compound, symmetry, case, method, result, measured
RbKSc2S4, P-6m2, -, HSE06, theoretical smallest direct gap 3.724 eV, -
CS2, P42/mnm, -, evGW0@r2SCAN, theoretical smallest direct gap 5.887 eV, -
HfTiGe2O8, I-4, -, DD-PBE0, theoretical smallest direct gap 4.356 eV; median energy of the optical transitions 9.651 eV, -
ordered AlP0.5As0.5, R-3m, constrained to the Ga2PAs lattice, r2SCAN+D3(BJ), theoretical smallest direct gap 0.852 eV, -
Ca2BiInS5, Cmc21, -, M08-HX, theoretical smallest direct gap 5.195 eV, -
Cu2ZnSiS2Se2, Fmm2, P = 8 GPa, GW (G₀W₀@HSE06), theoretical smallest direct gap 2.443 eV, -
Cu2HgGeS2Te2, C2, -, HSE12, theoretical smallest direct gap 0.946 eV, -
K2NiH4, I4/mmm, -, DD-r2SCANH, theoretical smallest direct gap 4.832 eV, -
SrLi2SiTe4, I222, -, HSE06, theoretical smallest direct gap 1.326 eV; hole mass (harmonic mean over directions) 0.448 m_e, -
Mg3Y2O6, R3m, -, evGW0@r2SCAN, theoretical smallest direct gap 4.137 eV, -
ordered Hf0.25Zr0.75O2, I-42m, "+1.5% equibiaxial strain in (100), other strain components zero", PBEsol, theoretical smallest direct gap 4.123 eV, -
β-CuCNS, R3m, -, HSE06, theoretical smallest direct gap 3.675 eV, "CuCNS (rhombohedral beta-CuCNS, R3m): smallest direct gap 3.84 eV (film, UV-vis absorption)"
Ac2HfN2Te2, I4/mmm, -, revPBE0, theoretical smallest direct gap 2.208 eV; median energy of the optical transitions 6.191 eV, -
CsRbNa2Cd2O4, C2, -1.2% biaxial strain in the (001) plane, HSE06, theoretical smallest direct gap 2.674 eV, -
SnBiSe3, R-3, -, HSE06+D3, theoretical smallest direct gap 0.637 eV, -
AlGa3Te3Se, Cm, +1% isotropic strain within the (001) plane, HSE06+D3, "theoretical smallest direct gap 1.308 eV; energy relative to the unstrained cell 1.733 meV/atom; mean in-plane stress, positive in tension 0.975 GPa", -